Simulation summary

| compound | space group | method | remark | result | expt. |
|---|---|---|---|---|---|
| PdAgSn2 | P-3m1 | optB86b-vdW | - | D(E) averaged from about 0.2 eV below to about 0.2 eV above E_F 0.365 states/eV per atom; mean Fermi velocity ⟨v_F⟩ 9.748 10⁵ m/s | - |
| CoNiSi2 | P4/mmm | PBEsol | - | D(E) averaged from about 0.2 eV below to about 0.2 eV above E_F 0.530 states/eV per atom; mean Fermi velocity ⟨v_F⟩ 4.116 10⁵ m/s; unscreened plasma energy averaged over polarisation directions 5.420 eV; Drude ħω_p (ab-plane component) 5.566 eV; Drude plasma energy ħω_p along the c axis 5.114 eV; directionally averaged resistivity–mean free path product 8.883 10⁻¹⁶ Ω m² | - |
| MgCaO2 | R-3m | PBEsol | without LO-TO splitting | top zone-centre optical mode 513 cm-1 | - |
| vacancy-ordered double perovskite Rb2WCl6 | Fm-3m | PBEsol | without LO-TO splitting | top zone-centre optical mode 349 cm-1 | highest zone-centre phonon 348 cm⁻¹ (powder, Raman) |
| CsCl-type RuAl | - | PET-MAD-S 1.6 (machine-learned potential) | - | incompressibility 200 GPa | bulk modulus 208 GPa (polycrystal, experimental column of Table 8) |
| β-HgS | F-43m | PBE | - | volume 27.0 Å^3/atom | volume 25.05 Å³/atom (diffraction) |
| CuAu-ordered GaAlAs2 | P-4m2 | PBEsol | - | volume 22.8 Å^3/atom | - |
| ordered AlP0.75As0.25 | R3m | PBEsol | without LO-TO splitting | top zone-centre optical mode 454 cm-1 | - |